{"formula": "NaF2H", "sg": "R-3m, rhombohedral", "xc": "DFT (PBE)", "density [g/cm³]": 2.045, "average nearest-neighbor distance [angstrom]": 1.450, "cell parameter a [angstrom]": 3.541, "unit-cell parameter c [angstrom]": 13.91, "average Na-site bond length (6 nearest neighbors) [angstrom]": 2.356, "measured": "density 2.14 g/cm³, a = 3.468, c = 13.76 Å (CsCl2I type, 298 K)"}
{"formula": "Sr2HgGa2O6", "sg": "R-3m, rhombohedral", "xc": "MACE-MPA-0 (machine-learned potential)", "lowest zone-centre optic mode frequency (negative when imaginary) [cm-1]": -183.9}
{"formula": "TlCu7O4", "sg": "P2/m, monoclinic", "xc": "MACE-MPA-0+D3(BJ) (machine-learned potential)", "formation energy per atom [eV/atom]": -0.41}
{"formula": "gamma-CuI", "sg": "F-43m", "xc": "HSE06 hybrid DFT", "computed VBM–CBM gap [eV]": 2.06, "measured": "band gap 2.95 eV"}
{"formula": "Na2TaNbO6", "sg": "R3", "xc": "HSE06@PBE", "computed smallest valence-to-conduction band gap at the same k-point [eV]": 6.246}
{"formula": "YSc2Ga3N6", "sg": "Cm, monoclinic", "xc": "B3LYP", "computed smallest valence-to-conduction band gap at the same k-point [eV]": 3.079}
{"formula": "CuIn4GaS8", "sg": "F-43m, cubic", "case": "-2% equibiaxial strain in (111)", "xc": "DFT-LDA", "density of states N(E) averaged over approximately E_F ± 0.4 eV [states/eV per atom]": 0.061, "elastic strain energy [meV atom⁻¹]": 8.248, "mean in-plane normal stress in the tension-positive convention [GPa]": -3.313}
{"formula": "MoPBr", "sg": "P-6m2", "case": "on the lattice of MoAsBr", "xc": "PBE+D3(BJ)", "density of states N(E) averaged over approximately E_F ± 0.2 eV [states/eV per atom]": 1.032}